Computed values

When a neutral Cd-site vacancy (VCd) (site 3 of 5) in ZnCd5Se5Te (space group No. 25) (24-atom supercell, referenced to the pure elements) is calculated with MACE-MPA-0 (machine-learned potential), the defect formation energy is 2.19 eV.
We ran r2SCAN on a neutral Br vacancy in FrHClBr (space group Pm) (32-atom cell, from the pure elements) and found that its defect formation energy is 3.56 eV.
When AlAgZr2(100) surface (space group No. 139) (6.4 Å thin film) is calculated with r2SCAN, the work function is 3.83 eV.
We ran HSE06 on RhBiO3(001) surface (space group No. 62) (10.6 Å thin film) and found that its computed smallest valence-to-conduction band gap at the same k-point is 1.622 eV.
When Ru substituting for Ga in Ga2Te5 (space group I4/m) (1 in 8) is calculated with HSE06, the computed largest spacing between adjacent energy levels near the Fermi level is 0.772 eV and the computed gap between the highest occupied and lowest unoccupied levels is 0.000 eV. As measured, Ga2Te5 (I4/m) has a smallest direct gap of 1.36 eV (film, optical absorption corrected for scattering).
We ran PBEsol on Ga6As5N (space group No. 157) and found that its volume is 20.3 Å3/atom.
We ran PBEsol on PdNiCo8Fe3 (space group No. 8) and found that its volume is 11.0 Å3/atom.
When the (010) surface of Sc4AsTe4 (space group C2/m) (4.0 Å film) is calculated with PBEsol, the work function is 4.22 eV.
When ordered In0.125Ga0.375Al0.5Sb0.5As0.5 (space group No. 1) is calculated with r2SCAN, the electron effective mass m* is 0.09 m_e.
We ran mBEEF on a slab model of the (110) surface of AuPt2Hf (approximately 12 Å thick) and found that its work function is 4.97 eV.
We ran PBEsol on a neutral Te-site vacancy (VTe) in Sb3Te2 (space group No. 166) (65-atom simulation cell, Te-rich chemical potentials) and found that its defect formation energy is 0.74 eV.
When Cr31Sb (space group No. 119) is calculated with MS0, the electronic DOS in a window of about ±0.4 eV centered on the Fermi energy is 0.693 states/eV per atom.
We ran vdW-DF3-opt2 on AlNaP2Se6 (space group No. 5) and found that its electron effective mass m* is 0.28 m_e.
When Sc6GeTe4S (space group No. 12) is calculated with PBEsol, the polycrystalline longitudinal elastic wave velocity v_l is 4.874 km s⁻¹, the polycrystalline shear wave velocity is 2.776 km s⁻¹ and the elastic-constant Debye temperature T_D is 325.2 K.
We ran vdW-DF-C09 on AgBSe2(110) surface (space group No. 122) (6.0 Å thin film) and found that its computed smallest valence-to-conduction band gap at the same k-point is 1.837 eV.
When the (101) surface of FeCu2Al4 (space group I4/mmm) (7.6 Å film) is calculated with HSE06, the computed energy gap is 0.00 eV.
When CuHfSi2(100) surface (space group No. 129) (3.7 Å thin film) is calculated with PBEsol, the work function is 4.05 eV.
When the (001) surface of Y6AuAg5 (space group P2/m) (22.8 Å film) is calculated with r2SCAN, the work function is 3.41 eV.
We ran r2SCAN on AuPt2 (space group No. 139) and found that its volume is 16.0 Å3/atom.
When a neutral Ca-site vacancy (VCa) (12-fold site) in AlZnCa6 (space group No. 12) (32-atom supercell, referenced to the pure elements) is calculated with WC (remark: doubtful: it includes the strain energy of another functional's geometry), the defect formation energy is 1.62 eV.
We ran r2SCAN on ordered In0.5Al0.5P0.5Sb0.5(11-20) surface (space group No. 160) (10.5 Å thin film) and found that its average nearest-neighbor distance ⟨d_NN⟩ is 2.537 Å, its slab thickness d between the centres of the outermost atoms is 9.964 Å and its shortest interatomic distance is 2.304 Å.
When a neutral Ga interstitial in Y3TiGa12 (space group P4/mmm) (32-atom cell, from the pure elements) is calculated with SCAN+rVV10 (remark: doubtful: it includes the strain energy of another functional's geometry), the defect formation energy is 0.35 eV.
We ran PBEsol on a neutral Sr-site vacancy (VSr) in TaGaSr2O6 (space group No. 225) (40-atom supercell, referenced to the pure elements) and found that its defect formation energy is 8.76 eV.
We ran PBEsol on In-site Ga (GaIn) in D019 InTi3 (space group No. 194) (site fraction 1/6) and found that its ΔE_sub is -0.61 eV.